{"formula": "CaSr3Cl8", "sg": "I4/mmm", "xc": "r2SCAN meta-GGA", "volume [Å³ per atom]": 27.6}
{"formula": "Ni3CrS4", "sg": "P-43m", "xc": "r²SCAN+rVV10", "volume [Å³ per atom]": 17.0}
{"formula": "Heusler NbNi2Ga", "sg": "Fm-3m", "xc": "HSE06 hybrid DFT", "volume [Å³ per atom]": 13.0}
{"formula": "Mg2HfZrPt4", "sg": "P4/mmm", "xc": "DFT (PBEsol)", "volume [Å³ per atom]": 16.9}
{"formula": "monoclinic silver(I) carbonate", "case": "pressure: 2.5 GPa", "observed": "Ag2CO3 (P21/m) at ambient pressure: volume 12.57 Å³/atom (diffraction)", "xc": "DFT (PBEsol)", "volume [Å³ per atom]": 11.8}
{"formula": "InCdAsS", "sg": "R3m", "xc": "DFT (PBEsol)", "volume [Å³ per atom]": 26.6}
{"formula": "AsNO", "sg": "I2_12_12_1", "xc": "PET-OMAD-S (machine-learned potential)", "volume [Å³ per atom]": 15.2}
{"formula": "Al3GaN3As", "sg": "Cm", "case": "pressure: 6 GPa", "xc": "SevenNet-0 (machine-learned potential)", "volume [Å³ per atom]": 13.1}
{"formula": "zincblende mercuric telluride", "observed": "volume 33.85 Å³/atom (diffraction)", "xc": "B3PW91", "volume [Å³ per atom]": 35.8}
{"formula": "Sn2HgMgP4", "sg": "I-4", "xc": "vdW-DF3-opt1", "volume [Å³ per atom]": 25.3}
{"formula": "chalcopyrite AIS", "observed": "volume 24.16 Å³/atom (diffraction)", "xc": "SCAN0", "volume [Å³ per atom]": 24.2}
{"formula": "ZnCd4S3Se2", "sg": "Imm2", "xc": "Stillinger-Weber (force field)", "volume [Å³ per atom]": 24.8}
{"formula": "AlIn3As4", "sg": "R3m", "xc": "HISS", "volume [Å³ per atom]": 26.5}
{"formula": "Be2HgCd2Te5", "sg": "R3m", "xc": "DFT (PBEsol)", "volume [Å³ per atom]": 29.2}
{"formula": "Pb4Se5S3", "sg": "Cm", "xc": "r2SCAN meta-GGA", "volume [Å³ per atom]": 28.5}
{"formula": "Ge2C", "sg": "I-4m2", "xc": "r2SCAN meta-GGA", "volume [Å³ per atom]": 15.1}
{"formula": "Cd4Se3Te", "sg": "Pmm2", "xc": "Stillinger-Weber (force field)", "volume [Å³ per atom]": 29.2}
{"formula": "YCaS2", "sg": "P4/mmm", "xc": "WC", "volume [Å³ per atom]": 21.1}
{"formula": "BaScGeF", "sg": "P4/nmm", "case": "+2% biaxial strain in the (110) plane", "xc": "BEEF-vdW", "volume [Å³ per atom]": 26.8}
{"formula": "GaAgZn2Ba", "sg": "I4mm", "xc": "AM05", "volume [Å³ per atom]": 21.9}
{"formula": "GaZn2Nb", "sg": "P4/mmm", "xc": "rMS-RPBEl", "volume [Å³ per atom]": 15.0}
{"formula": "GeSn9", "sg": "R3m", "xc": "DFT-LDA", "volume [Å³ per atom]": 31.8}
{"formula": "rhombohedral aluminium carbide", "case": "(11-20) in-plane biaxial strain of -0.75%", "observed": "unstrained Al4C3 (R-3m): volume 11.42 Å³/atom (diffraction)", "xc": "PET-OMAD-S (machine-learned potential)", "volume [Å³ per atom]": 11.4}
{"formula": "K2NiF4-type C2S", "observed": "Ca2SiO4 (P21/c): volume 12.32 Å³/atom (diffraction)", "xc": "rMS-RPBEl", "volume [Å³ per atom]": 11.0}